Calculated properties

Calculations on MgH2F4 (space group No. 148) with r²SCAN+rVV10 yield a volume of 10 Å³ per atom.
Calculations on InSn2TaO8 (space group No. 12) with HSE06 yield a calculated least direct gap of 4.09 eV.
Calculations on Cd4PCl5 (space group No. 12) with HSE06 yield a calculated band gap of 0.9 eV.
With HSE06, we obtain for PbGeS2 (space group No. 2) a calculated band gap of 1.5 eV.
Calculations on Nb5Ge3B (space group No. 193) with r2SCAN yield a volume of 15 Å³ per atom.
Calculations on HeAl8 (space group Fm-3m) (no spin) with r2SCAN yield a formation energy of 0.4 eV per atom.
Calculations on WO2I2 (space group No. 44) with r2SCAN yield a net magnetic moment of 0.0 μB per atom.
Calculations on KPt2 (space group P6/mmm) with PBE yield a volume of 28 Å³ per atom.
Calculations on BaGe (space group No. 63) with PBE yield a density of 5.20 g/cm³, a cohesive energy of 3.42 eV/atom and a states at Fermi level of 0.31 per eV per atom.
With r2SCAN, we obtain for Rb2Cu9S6 (space group No. 3) a volume of 19 Å³ per atom.
With PBE, we obtain for Pt2Hg (space group No. 227) a volume of 18 Å³ per atom.
Calculations on In4As3Sb subjected to a strain of −1% with golden rule with model ε(q) on k·p from HSE with spin-orbit coupling, exact exchange interpolated by composition yield a log10 of the direct hole Auger coefficient Cp of -25.83 cm⁶/s.
With PBE, we obtain for a (0001) slab of Ba2Lu4Rh11 (space group No. 164) a work function of 1.8 eV.
Calculations on antifluorite Be2B (space group Fm-3m) with r2SCAN yield a net magnetic moment of 0.0 μB per atom.
Calculations on PbP2O7 (space group P21) with G₀W₀@r²SCAN yield a calculated band gap by G0W0 of 4.70 eV.
With r2SCAN, we obtain for Zn4B6O13 (space group I-43m) a density of 4.26 g/cm³, an energy above competing phases of -32 meV/atom and a cohesive energy of 5.74 eV/atom.
With band alignment in G0W0 (on r²SCAN's bands), we obtain for a (0 0 1) slab of tetragonal BiOCl (space group No. 129) an ionisation energy by G0W0 of 8.72 eV and an electron affinity by G0W0 at the most stable face of 4.70 eV.
Calculations on Sc2Ni3Sn2 (space group P-4m2) with r2SCAN yield a formation energy of -0.6 eV per atom.
Calculations on YIr3B2 (space group No. 191) with r2SCAN yield a formation energy of -0.8 eV per atom.
Calculations on the (0001) surface of MgBr2 (space group P-3m1) with band alignment in G0W0 (on r²SCAN's bands) yield an ionisation energy by G0W0 of 9.31 eV and an electron affinity by G0W0 at the most stable face of 2.22 eV.
Calculations on a (1 1 0) slab of PdPb2 (space group No. 225) with r²SCAN+rVV10 yield a work function of 4.1 eV.
Calculations on ZnTe–CdTe alloy (10% CdTe) doped with P to 10^17.05 cm⁻³, grown at 750 °C, anion share 0 and a hydrogen partial pressure of 10^0 bar, with a post-growth anneal at 400 °C with r²SCAN yield a log10 of the holes per cm³ of 17.13, an acceptor level of 0.0452 eV and a supersaturation of -1.18 eV.
Calculations on Sr3PO4N (space group No. 9) with an estimate of Eu²⁺'s light (r²SCAN+U ΔSCF and a learned potential's force constants, scaled to measurement) yield an estimated energy of Eu²⁺'s 5d-4f emission of 2.04 eV.
Calculations on a (1 0 0) slab of spinel CuRh2S4 (space group No. 227) with r2SCAN (remark: on the second side of (100), nearest to Rh and S) yield a barrier to splitting gaseous H2 in r2SCAN of 0.26 eV, a barrier to splitting adsorbed H2 in r2SCAN of 0.50 eV, a transition-state energy for splitting H2 in r2SCAN of 0.26 eV and an energy of H2's fragments side by side in r2SCAN of -0.41 eV.
Calculations on Ba in 30 nm of Ga24In12N36 with HSE06 configuration-coordinate curves yield a barrier to electron capture of 0.109 eV.
With r2SCAN, we obtain for a (0001) slab of Li2Cu3Ge (space group No. 166) (another cut) a work function of 3.8 eV.
With RPBE, we obtain for gold (111) a d-band centre of -3.38 eV, a lowest exchange energy with the second layer of 0.00 eV and a height of OH above the scaling line of 0.10 eV.
Calculations on SrPbSnF6 (space group No. 39) with r²SCAN+rVV10 yield a calculated band gap of 3.7 eV.
Calculations on NpAu2In (space group No. 225) with r2SCAN yield a net magnetic moment of 0.0 μB per atom.
With RPBE, we obtain for a (1 0 1) slab of tetragonal Nb5Ge3 an adsorption energy of H by RPBE of -0.99 eV, an adsorption energy of N by RPBE of -2.15 eV and an adsorption energy of H less that of N by RPBE of 1.17 eV.
With HSE06, with the vacuum from r²SCAN+rVV10, we obtain for a (0 0 1) slab of KNaO (space group No. 129) an ionisation energy by HSE06 of 2.51 eV and an electron affinity by HSE06 at the most stable face of -1.78 eV.
Calculations on HfO2: monoclinic HfO2 with 1 Ag, 1 C, 1 O and 1 H added, in charge state +2, structure 92ee82 with PBEsol yield an energy from the start of 0.05 eV.